DFT results

Formula, Symmetry, Case, Theory, Remark, Result, measured
3R-NbS2, -, "sheet, 5L", rVV10, -, work function 6.3 eV, -
Ta2O5, Pmmn, "(010)-oriented surface, d_slab = 6.6 Å", PBE, -, mean distance to the nearest neighbour 1.939 Å; distance between the film's outermost nuclei 4.562 Å; shortest distance between two atoms 1.892 Å, -
B6N3SbP2, P31m, -, PET-OMAD-S (machine-learned potential), -, formation energy 0.0 eV/atom, -
InP, I-4m2, "Pb-on-In substitution (PbIn), -0.5% biaxial strain in the (001) plane, 1/16 doping", rSCAN, doubtful, net spin moment of the cell 0.500 μB; largest spin moment on one atom 0.052 μB, -
FeB-type TiSi, -, "(001)-oriented surface, d_slab = 10.0 Å", vdW-DF-C09, doubtful: it includes the strain energy of another functional's geometry, surface energy 2.9 J/m2, -
beta-TaNO, -, -, PBE0@PBE, -, calculated band gap 4.0 eV, "band gap 2.25 eV (powder, optical)"
InGaAs2, P1, -, PBEsol0, "doubtful: the step to a band edge, which was taken from another method's bands, may not hold here", calculated widest gap near the Fermi level 1.253 eV; calculated gap between filled and empty levels 1.253 eV, "Ga0.5In0.5As (alloy): band gap 0.8 eV (polycrystal, 100 K, direct, n = 5e16 to 2.5e18 cm-3, photoconductivity)"
Cd3SSe2, Cm, "neutral Cd vacancy defect (VCd) (site 4 of 6), 36-atom simulation cell", HSE06, -, calculated widest gap near the Fermi level 1.330 eV; largest spin moment on one atom 0.296 μB, -
K2PtC2, P-3m1, -, HSE06@PBE, -, calculated band gap 1.7 eV, -
AlGaO3, R3c, "neutral Al-on-Ga antisite defect (AlGa), 40-atom cell, μ_i = μ_i(pure element)", r2SCAN, -, formation energy -3.0 eV, -
δ′-Ti2N, -, "(100)-oriented surface, d_slab = 8.2 Å", AM05, -, density of states within about 0.2 eV of the Fermi level 0.622 states/eV per atom, -
Ga2OSTe, Imm2, "As-on-Te substitution (AsTe) (site 2 of 2), on 1 of 6 sublattice sites", PBEsol, -, net spin moment of the cell 1 μB; largest spin moment on one atom 0.343 μB, -
BaCa2PAs, P4mm, "Te-on-P substitution (TeP), on 1 of 6 sublattice sites", WC, doubtful: it includes the strain energy of another functional's geometry, substitution energy 0.4 eV, -
Ba2ZrTiO6, P4mm, "N substituting for O (next to 2 Zr), 1 in 24", RPBE, doubtful: it includes the strain energy of another functional's geometry, substitution energy 5.2 eV, -
ZnCdS2, Cm, -, PET-OMat-S (machine-learned potential), -, formation energy -0.7 eV/atom, -
MoO2Br2, Cc, "sheet, thickness 1 layer", HSE06@PBE, -, calculated band gap 2.3 eV, -